formula	space group	system	observed	functional	remark	result
Pb₄Zn₂Se₅Te	P3m1, No. 156	using the Cd₄Zn₂Se₅Te cell parameters	-	BEEF-vdW	-	average DOS within approximately ±0.4 eV of the Fermi level 0.165 states/eV per atom
Nb₄WCr₃N₄	Amm2, No. 38	[100] axis strained uniaxially by +1%	-	HSE06	-	average DOS within approximately ±0.4 eV of the Fermi level 0.273 states/eV per atom; strain energy 1.872 meV per atom; axial stress under uniaxial loading (tensile positive) 5.051 GPa
Ba₃CaTa₄Ir₄	I4mm, No. 107	-	-	PET-OMat-S (machine-learned potential)	-	volume per atom 27.7 Å³/atom
UAuSb₂	P4/nmm, No. 129	+2% (001) biaxial strain	-	SOGGA	-	average DOS within approximately ±0.4 eV of the Fermi level 1.696 states/eV per atom; largest atomic spin magnetic moment 2.184 μ_B
niobium(V) oxide	P-1, No. 2	-	Nb2O5 (C2/c): volume = 11.91 Å³/atom (diffraction)	r²SCAN+D3(BJ)	-	volume per atom 13.0 Å³/atom
BaCdAsF	P4/nmm, No. 129	uniaxial ε_[001] = +1.5%, ε⊥ = 0	-	PBEsol	doubtful	one-third of the trace of the high-frequency dielectric tensor 8.643; static refractive index n(0) averaged over directions 2.940
ZnCdSe₄	P2₁/c, No. 14	-	-	r2SCAN	-	hole effective mass mh* harmonically averaged over directions 0.405 m_e
CS2	Cmce	at 2 GPa	-	HSE06+D3	-	calculated minimum direct energy gap 3.609 eV